Benchmark for KCr(C2O4)2·2H2O (C2/m)

Volume. Calculations give 11.71 Å³/atom with r2SCAN+U and 11.27 Å³/atom with r2SCAN+U+rVV10. Experiment gives 11.79 Å³/atom (298 K, diffraction).